Q: What does MS2 give for Cs₂SnP₂Se₆ (space group P2₁/c, no. 14)?
A: The atomic volume is 35 Å³/atom.
When it is measured, the volume is 32.97 Å³/atom (293 K, diffraction).

Q: What does rVV10 give for AuSe (space group C2/m)?
A: The atomic volume is 24 Å³/atom.
Measurements on it find a volume of 23.02 Å³/atom (diffraction).